First-principles data

According to GFN1-xTB (tight binding), 8H-SiC (space group P63mc) (-3% uniaxial strain along [1-100]) has an average volume per atom of 11.1 Å³ per atom. When unstrained SiC (8-layer polytype, P63mc) is measured, the volume is 10.34 Å³/atom (diffraction).

At the PET-OMat-S (machine-learned potential) level, InTi2ScC (space group P4/mmm, #123) shows an average volume per atom of 16.4 Å³ per atom.

At the HSEsol+SOC level, WMoTa10 (space group C2/m, #12) shows an average volume per atom of 17.3 Å³ per atom.

According to PET-OMAD-S+D3(BJ) (machine-learned potential), AuSc5S8 (space group F-43m, #216) has an average volume per atom of 20.5 Å³ per atom.

According to PET-OMAD-S (machine-learned potential), In2V6N (space group Fm-3m, #225) has an average volume per atom of 13.4 Å³ per atom.

According to r²SCAN+rVV10, ZnHg3S3Te (space group Pm, #6) has an average volume per atom of 26.0 Å³ per atom.

At the r²SCAN+D3(BJ) level, Rb2SrCd2S4 (space group C2/m) (+1% biaxial strain in the (001) plane) shows an average volume per atom of 28.6 Å³ per atom.

According to r²SCAN, LiNa4I5 (space group R-3m, #166) has an average volume per atom of 32.4 Å³ per atom.

According to PBEsol, Zn2Sc3Ge (space group P-3m1, #164) has an average volume per atom of 17.9 Å³ per atom.

According to BEEF-vdW, Ti2LaSi2C (space group P4/mmm, #123) has an average volume per atom of 17.0 Å³ per atom.

At the HSE06 level, Pb2Cd2SeS3 (space group C2, #5) shows an average volume per atom of 24.1 Å³ per atom.

At the r²SCAN-L level, GaAgSO5 (space group C2/c, #15) shows an average volume per atom of 11.8 Å³ per atom.